1. ScGa2AlN4 (space group P-42m), 16 GPa: HSE06 calculated direct band gap 4.822 eV
2. ordered ZnS0.5Se0.5 (space group P3m1): LDA calculated band-gap energy 1.45 eV
3. Mg2ZnO3 (space group C2/m), -2% biaxial strain in the (010) plane: PBE maximum first-shell bond length around zinc 2.165 Å, strain along the (010) plane normal 1.224 %
4. ZrMn6Al3As3 (space group P-6m2): PBEsol N(E) within ~0.4 eV of E_F 0.661 states/eV per atom, near-E_F spin polarization 13.66 %, largest on-site spin moment 1.990 μ_B
5. LiMnO2 (space group Pmmn), +1.5% biaxial strain in the (010) plane: LAK net spin moment 0.00 Bohr magnetons per atom
6. zinc-blende SiGe (space group F-43m): PBE calculated band-gap energy 0.52 eV [expt.: Si0.5Ge0.5 (alloy, amorphous): optical gap = 1.43 eV (film, hydrogenated a-Si,Ge:H, about 50 at.% Ge, magnetron sputtered, Tauc plot)]
7. Al3B4N6P (space group Imm2): MACE-MPA-0 (machine-learned potential) volume 8.6 Å3/atom
8. ordered MgS0.5Te0.5 (space group P6_3mc): PET-OMat-S (machine-learned potential) lowest q = 0 optical phonon frequency ν_opt (minus sign if imaginary) 24.64 1/cm
9. Al2B4N3P3 (space group Amm2): r2SCAN+rVV10 hole effective mass (harmonic mean over directions) 0.622 mₑ
10. BeSnAs2 (space group R3m): PBEsol+D3(BJ) (remark: doubtful: it includes the strain energy of another functional's geometry) E_f -0.04 eV atom⁻¹
11. CaAl2ZrO6 (space group R32): B3LYP calculated direct band gap 5.579 eV
12. Cs2CuInBr6 (space group Fm-3m), 1.5 GPa: PBEsol cell length a 10.52 Å, crystal density 5.263 g/cm³, avg. NN distance r_NN 2.810 Å, mean Cu-site bond distance (CN = 6) 2.566 Å
13. PdPtZn2 (space group P4/mmm): r2SCAN N(E) within ~0.2 eV of E_F 0.299 states/eV per atom, Fermi velocity averaged over the Fermi surface 8.391 10⁵ m/s
14. R-niobia, +1% (001) biaxial strain: HSE06@PBE (remark: doubtful: the result may owe much to the strain of another method's geometry) calculated direct band gap 4.889 eV [expt.: unstrained Nb2O5 (orthorhombic, Pbam): band gap = 3.5 eV]
15. InVP2Br2 (space group P-6m2): SCAN N(E) within ~0.2 eV of E_F 0.535 states/eV per atom
16. Cs2PbO3 (space group Cmc2_1), under uniaxial strain of +2% in the [001] direction: HSE03 calculated direct band gap 2.459 eV
17. AsSbSTe2, atomically thin sheet: SevenNet-l3i5+D3(BJ) (machine-learned potential) lowest q = 0 optical phonon frequency ν_opt (minus sign if imaginary) 51.52 1/cm
18. Be2Zn2STe3 (space group Cm), +3% (001) biaxial strain, out-of-plane dimension fixed: PBEsol avg. NN distance r_NN 2.375 Å, smallest first-neighbour distance of beryllium 2.155 Å, maximum first-shell bond length around beryllium 2.156 Å
19. ordered Mg0.4Zn0.6O (space group Cm): MACE-MPA-0 (machine-learned potential) B_0 124 GPa
20. rock-salt PbTe (space group Fm-3m), -1% uniaxial strain along [001]: optB88-vdW calculated direct band gap 0.864 eV [expt.: unstrained PbTe (rocksalt, Fm-3m): smallest direct gap = 0.32 eV (300 K)]
21. spinel CoNi2S4, +1.2% (001) biaxial strain: PET-OMAD-S (machine-learned potential) E(ε) − E(0) 4.037 meV/atom, half-trace of the in-plane stress tensor (compression negative) 3.538 GPa
22. Fe2Pt3Pd3 (space group P4mm), +2.4% biaxial strain in the (001) plane: PBEsol (remark: doubtful) E(ε) − E(0) 12.03 meV/atom
23. Ga2AlAs3 (space group Imm2), +2% (001) biaxial strain: GW (G0W0 from PBE) calculated direct band gap 1.474 eV
24. marcasite-type RuP2 (space group Pnnm): PBEsol cell length a 5.102 Å, unit-cell parameter b 5.869 Å, c 2.862 Å, crystal density 6.318 g/cm³, avg. NN distance r_NN 2.270 Å [expt.: a = 5.117, b = 5.891, c = 2.871 Å (diffraction, on the paper's own axes), density = 6.26 g/cm³ (loellingite, 298 K)]